DFT results

Ti₃VB₄ [#6]; GGA-PBEsol; bulk modulus 233 GPa
IrV₂O₇ [#14]; r2SCAN+rVV10; density ρ 6.61 g/cm3; E_hull (compound itself excluded from the hull) 19 meV atom⁻¹; cohesive energy of the solid 5.77 eV per atom; DOS at EF 0.17 per eV per atom
CdAlGeAs3 [I-42d]; r2SCAN+rVV10; volume 24.1 Å³/atom
Ag2NbO3 [R-3]; r²SCAN; calculated bandgap energy 0.00 eV
Co3Ga [P4/mmm]; r²SCAN; formation energy from the elements -0.10 eV per atom
Cu₂CdSnTe₃Se [#8]; r2SCAN+rVV10; bulk modulus 54 GPa
RbBaNiIrO₆ [#166]; r2SCAN+U; volume 13.8 Å³/atom
Hf2N [Pnnm]; r²SCAN; formation energy from the elements -1.35 eV per atom
Zn2In2NbN5 [C2]; r²SCAN; net spin moment 0.00 μB per atom
Nb₁₀V₁₄GaSn₇H₂ [#65]; r²SCAN; density ρ 7.71 g/cm3; E_hull (compound itself excluded from the hull) 51 meV atom⁻¹; cohesive energy of the solid 4.88 eV per atom; DOS at EF 0.56 per eV per atom
ideal beta-cristobalite silicon dioxide; HSE; calculated lowest direct bandgap 7.17 eV; density ρ 1.97 g/cm3; E_hull (compound itself excluded from the hull) 12 meV atom⁻¹ [expt.: density = 2.19 g/cm³ (β-cristobalite); SiO2 (P42/mnm): optical gap = 8.75 eV (single crystal, 290 K, optical absorption threshold)]
La₄BeAl₂SiO₁₂ [#139]; HSE; volume 10.4 Å³/atom